Calculated properties

## BiCaClO2 in #107
DFT (r2SCAN) results
calculated density: 5.63 g/cm^3
energy relative to the most stable decomposition products: 29 meV per atom
E_coh per atom: 4.46 eV per atom

## monoclinic Li3InCl6 in C2/m
r2SCAN+rVV10 results
calculated density: 2.82 g/cm^3
energy relative to the most stable decomposition products: 21 meV per atom
E_coh per atom: 3.38 eV per atom

## RaSr2Cl6 in Immm
hybrid DFT (HSE06) results
calculated E_g: 6.53 eV

## CuGaSi2P4 in I-42m
HSE06+D3 results
calculated E_g: 1.18 eV

## La2MnO6Y in #14
r2SCAN+rVV10 results
E_form: -3.42 eV per atom

## As3IOS5 in #2
r2SCAN+D4 results
E_form: -0.21 eV per atom

## BaZnSb2 in I4/mmm
DFT-PBE results
cell volume per atom: 30.6 A^3/atom

## GdRhSi3 in #107
DFT (r2SCAN) results
cell volume per atom: 17.0 A^3/atom

## Th3P4-type U3As4 in I-43d
DFT-PBE results
calculated density: 10.97 g/cm^3
energy relative to the most stable decomposition products: -64 meV per atom
E_coh per atom: 5.15 eV per atom
electronic DOS g(E_F): 1.30 per eV per atom

## CsAuSb in Cmcm
HSEsol results
E_form: -0.48 eV per atom

## lithium sodium carbonate in #189
DFT (r2SCAN) results
net spin moment: 0.00 μ_B/atom

## CsTaBr6 in C2/c
HSEsol results
calculated lowest direct bandgap: 3.03 eV
calculated SOC-corrected band gap: 2.79 eV
calculated density: 4.91 g/cm^3
energy relative to the most stable decomposition products: -63 meV per atom

## zinc silicon phosphide in #115
HSEsol results
E_form: -0.34 eV per atom
observed: ZnSiP2 (I-42d): formation enthalpy = -123.9 kJ/mol, or -0.321 eV/atom

## cesium hexabromouranate(IV) in #139
r2SCAN+rVV10 results
calculated E_g: 0.60 eV

## HgKO3Sc in #2
DFT (r2SCAN) results
E_form: -2.15 eV per atom

## Li2CoBe2 in I4/mmm
DFT (r2SCAN) results
net spin moment: 0.00 μ_B/atom

## LuFe2O4 in P1
r2SCAN+U results
cell volume per atom: 12.3 A^3/atom
observed: LuFe2O4 (R-3m): volume = 12.34 Å³/atom (diffraction)

## Ta4C2N in P63/mmc
DFT (r2SCAN) results
calculated density: 14.70 g/cm^3
energy relative to the most stable decomposition products: 80 meV per atom
E_coh per atom: 8.22 eV per atom
electronic DOS g(E_F): 0.29 per eV per atom

## TiNi2Al5 in P4/mmm
DFT (r2SCAN) results
G: 80 GPa
elastic modulus: 200 GPa

## Fe2O5Sr2 in #46
DFT (r2SCAN) results
cell volume per atom: 13.5 A^3/atom
observed: volume = 13.57 Å³/atom (diffraction)

## Au2BInSe4 in #23
r2SCAN+rVV10 results
E_form: -0.24 eV per atom

## low-temperature orthorhombic La2NiO4
r2SCAN+U results
E_form: -3.04 eV per atom

## lead(II) selenide in #63
hybrid DFT (HSE06) results
calculated lowest direct bandgap: 1.33 eV
observed: PbSe (rocksalt, Fm-3m): smallest direct gap = 0.29 eV (300 K, direct)

## KLi2P in #59
LAK results
calculated density: 1.63 g/cm^3
energy relative to the most stable decomposition products: -24 meV per atom

## F4RbTi in #127
r2SCAN+U results
net spin moment: 0.00 μ_B/atom

## Ba3Sc4O9 in I4/mmm
PET-MAD, harmonic (on a structure that the potential relaxed and DFT didn't) results
frequency of the softest zone-centre optic mode with a machine-learning interatomic potential (negative when imaginary): 56 cm-1
ML-potential frequency of the top Gamma-point phonon excluding the LO shift: 801 cm-1
phonon ω_min over cell-doubling q (ML potential, < 0 if imaginary): 31 cm-1
most negative phonon frequency (MLIP, 0 if no imaginary modes): 0 cm-1
highest phonon frequency from a machine-learned interatomic potential: 801 cm-1
mean phonon frequency ⟨ω⟩ (MLIP): 298 cm-1

## B2Be2Mn in #139
DFT (r2SCAN) results
cell volume per atom: 7.9 A^3/atom

## Fe2O(AsO4) in C2/c
hybrid DFT (HSE06) results
E_form: -1.54 eV per atom

## BiFS2Sr in #129
r2SCAN+rVV10 results
calculated density: 5.58 g/cm^3
energy relative to the most stable decomposition products: -16 meV per atom
E_coh per atom: 4.33 eV per atom

## CrS in Cccm
r2SCAN+rVV10 results
highest magnetic moment on any atom: 3.29 μ_B
magnetization: 0.00 T
E(lowest non-FM order) − E(FM): -19 meV per magnetic atom
observed: CrS (monoclinic, C2/c): ordered moment = 3.4 μB (for Cr, neutron diffraction)

## lithium iron nitride in #72
r2SCAN+rVV10 results
E_form: -0.59 eV per atom

## AgCsFeTe2 in #119
r2SCAN+rVV10 results
calculated E_g: 0.29 eV